DFT results

Compound  Symmetry  Case  expt.  Method  Remark  top zone-centre optical mode [1/cm]
CuAu-ordered GaSb$_{0.5}$As$_{0.5}$  #115  +2.25% (100) biaxial strain, out-of-plane dimension fixed  -  PET-OMAD-S+D3(BJ) (machine-learned potential)  without LO-TO splitting  236
wurtzite GaAs  #186  -  GaAs (P63mc): highest zone-centre phonon 267 cm⁻¹ (nanostructure, Raman scattering at room temperature)  GFN1-xTB (tight binding)  without LO-TO splitting  216
Hg$_{3}$S$_{2}$Se  #156  -  -  SevenNet-l3i5 (machine-learned potential)  without LO-TO splitting  258
Bi2Pd  I4/mmm  -3.6% uniaxial strain along [110]  -  LDA  without LO-TO splitting  113